{"formula": "HfPV₂(100) surface", "sg": "Cmcm", "case": "d_slab = 5.0 Å", "xc": "HSE06 hybrid DFT", "remark": "doubtful: it includes the strain energy of another functional's geometry", "surface formation energy [J/m2]": 2.86}
{"formula": "MoS₄Sn₃Te₄", "sg": "Cm", "case": "bismuth-for-tellurium substitution (BiTe) (4-fold site), 1/8 substitution", "xc": "DFT-LDA", "remark": "doubtful: the cells may differ in a second way, such as a distortion that only some of them made, so their differences needn't come from the stated change", "DOS within ~0.4 eV of EF [states/eV per atom]": 0.468}
{"formula": "PtNi3O6", "sg": "R3", "case": "Pd substituting for Ni (site 3 of 3), 1 in 12", "xc": "AK13", "net spin magnetization integrated over the cell [Bohr magnetons]": 0.002, "largest local spin magnetic moment μ_spin [Bohr magnetons]": 1.609}
{"formula": "Li2HfCl6", "sg": "R-3", "case": "sheet, 3 layers", "xc": "HSE06+D3", "calculated min. direct gap [eV]": 5.712}
{"formula": "F₂Ge", "sg": "P2₁2₁2₁", "case": "tin-for-germanium substitution (SnGe), with 6.25% tin", "xc": "HSE06 hybrid DFT", "calculated widest gap in the density of states around EF [eV]": 5.090, "calculated occupied-unoccupied gap [eV]": 5.090}
{"formula": "Cd₅S₃Se₂", "sg": "Immm", "case": "bismuth-for-sulfur substitution (BiS) (site 1 of 2), 1/9 substitution", "xc": "MGGAC", "calculated widest gap in the density of states around EF [eV]": 0.230, "calculated occupied-unoccupied gap [eV]": 0.000}
{"formula": "CuGaTa₄", "sg": "I422", "case": "neutral tantalum antisite on the gallium site (TaGa), 24-atom simulation cell, with respect to the elemental phases", "xc": "HSE06 hybrid DFT", "remark": "doubtful: it includes the strain energy of another functional's geometry", "E_f [eV]": 3.31}
{"formula": "Cu₄Ga₆Y", "sg": "P6̄m2", "xc": "HSE06 hybrid DFT", "DOS within ~0.4 eV of EF [states/eV per atom]": 0.267}
{"formula": "CoK₂Pd₂S₄(110) surface", "sg": "Fmmm", "case": "d_slab = 7.9 Å", "xc": "DFT-LDA", "remark": "doubtful: it includes the strain energy of another functional's geometry", "surface formation energy [J/m2]": 0.94}
{"formula": "TaNbCo", "sg": "Fmmm", "xc": "MACE-MPA-0 (machine-learned potential)", "ΔHf [eV per atom]": -0.22}
{"formula": "Ge₂HfO₈Ti", "sg": "Imm2", "case": "neutral oxygen vacancy (VO) (site 2 of 4), 24-atom simulation cell, with respect to the elemental phases", "xc": "MACE-MPA-0 (machine-learned potential)", "E_f [eV]": 3.87}
{"formula": "PtPdNi2Ge4", "sg": "Pm", "case": "Ga substituting for Pt, 1 in 4", "xc": "HSE06 hybrid DFT", "DOS within ~0.4 eV of EF [states/eV per atom]": 0.260}
{"formula": "IrTa(100) surface", "sg": "Pmma", "case": "d_slab = 20.6 Å", "xc": "HSE06 hybrid DFT", "remark": "doubtful: it includes the strain energy of another functional's geometry", "surface formation energy [J/m2]": 2.41}
{"formula": "AgF₆Hg", "sg": "P1̄", "case": "neutral fluorine vacancy (VF) (site 2 of 3), 32-atom supercell", "xc": "DFT (PBEsol)", "average outward movement of the atoms coordinating the defect site [angstrom]": 0.193, "maximum host-atom displacement Δr_max [angstrom]": 0.883}
{"formula": "C₄CdHgN₄Se₄", "sg": "P1", "case": "bismuth-for-selenium substitution (BiSe), 1/8 substitution", "xc": "r2SCAN meta-GGA", "remark": "doubtful: two programs disagree under PBEsol", "largest local spin magnetic moment μ_spin [Bohr magnetons]": 0.204}
{"formula": "TlPS3", "sg": "Immm", "case": "(110) surface, 10.2 Å film", "xc": "HSE06 hybrid DFT", "conduction band minimum below the vacuum level [eV]": 3.35}
{"formula": "U2N3", "sg": "P-3m1", "case": "(0001) surface, 17.0 Å film", "xc": "DFT (PBEsol)", "surface formation energy [J/m2]": 1.34}
{"formula": "ReS₂Se₂W", "sg": "Cm", "case": "isolated sheet, 1 monolayer", "xc": "rev-vdW-DF2", "ΔHf [eV per atom]": -0.44}
{"formula": "Sr3SiO5", "sg": "P4/ncc", "case": "Sb substituting for Si, 1 in 4", "xc": "LC-ωPBE", "calculated occupied-unoccupied gap [eV]": 7.170, "net spin magnetization integrated over the cell [Bohr magnetons]": 1, "largest local spin magnetic moment μ_spin [Bohr magnetons]": 0.219}
{"formula": "AlBaGa₃", "sg": "I4mm", "xc": "MACE-MPA-0 (machine-learned potential)", "Voigt–Reuss–Hill shear modulus [GPa]": 28.58, "polycrystalline Young's modulus (Hill) [GPa]": 71.57, "elastic stiffness c11 [GPa]": 78.57, "elastic stiffness c12 [GPa]": 29.66, "elastic stiffness c13 [GPa]": 36.31, "elastic stiffness c33 [GPa]": 71.61}
{"formula": "GaMg₆Zn", "sg": "Fmmm", "case": "tin-for-magnesium substitution (SnMg) (next to 2 Ga, 8 Mg and 2 Zn), 1/24 substitution", "xc": "r2SCAN meta-GGA", "a-axis lattice constant [angstrom]": 6.349, "b-axis lattice constant [angstrom]": 8.333, "c lattice constant [angstrom]": 12.32, "doped-site bond distance d_avg, averaged over the 12 nearest neighbours [angstrom]": 3.097, "atomic volume change ΔΩ/Ω0 [%]": 0.750}
{"formula": "V5InBC", "sg": "Imm2", "xc": "r2SCAN meta-GGA", "DOS within ~0.4 eV of EF [states/eV per atom]": 0.544, "Voigt–Reuss–Hill shear modulus [GPa]": 85.45, "polycrystalline Young's modulus (Hill) [GPa]": 223.7, "V₅InC₂–V₅InB₂ mixing energy (Immm endmembers as reference) [meV per atom]": -7.603, "VRH Poisson's ratio": 0.309, "longitudinal sound speed in the polycrystalline material [km s⁻¹]": 6.862}
{"formula": "Hf₂SSe₃", "sg": "Pmn2₁", "case": "isolated sheet, 2-layer", "experiment": "bulk Hf2SSe3 (alloy, P-3m1): band gap 1.35 eV (300 K, optical absorption edge)", "xc": "HISS", "calculated min. direct gap [eV]": 1.690, "hole conductivity effective mass (directional harmonic mean) [m_e]": 0.213}
{"formula": "Ti8CdCu3", "sg": "C2/m", "xc": "optB88-vdW", "DOS within ~0.4 eV of EF [states/eV per atom]": 0.943}
{"formula": "IrNi₂Zn₃Zr₃", "sg": "P6̄2m", "xc": "HSE06 hybrid DFT", "DOS within ~0.2 eV of EF [states/eV per atom]": 0.528}
{"formula": "In₃ScSe₆Y₂(010) surface", "sg": "C2/m", "case": "d_slab = 18.0 Å", "xc": "HISS", "conduction band minimum below the vacuum level [eV]": 2.82}
{"formula": "HKTe", "sg": "P1", "xc": "DFT (PBEsol)", "remark": "doubtful: the k-mesh, or the interpolation on it, may be too coarse", "bulk modulus B [GPa]": 15}
{"formula": "Ag₂Au₃In(112̄0) surface", "sg": "P6̄m2", "case": "d_slab = 8.9 Å", "xc": "HSE06 hybrid DFT", "electron work function [eV]": 4.35}
{"formula": "F₆LaNaSr", "sg": "P3", "case": "neutral fluorine vacancy (VF) (next to 8 F, 2 La, 1 Na and 1 Sr), 27-atom supercell", "xc": "DFT (PBEsol)", "net spin magnetization integrated over the cell [Bohr magnetons]": 1, "largest local spin magnetic moment μ_spin [Bohr magnetons]": 0.082}
{"formula": "F₅MnRb₂", "sg": "P4/mmm", "xc": "HSE06 hybrid DFT", "remark": "not the ground state", "ΔHf [eV per atom]": -2.89}
{"formula": "AlIn₂NP₂(010) surface", "sg": "Imm2", "case": "d_slab = 3.9 Å", "xc": "DFT-LDA", "remark": "doubtful: it includes the strain energy of another functional's geometry", "surface formation energy [J/m2]": 0.80}
{"formula": "NbW₂(100) surface", "sg": "Cmmm", "case": "d_slab = 4.8 Å", "xc": "r²SCAN+rVV10", "electron work function [eV]": 4.00}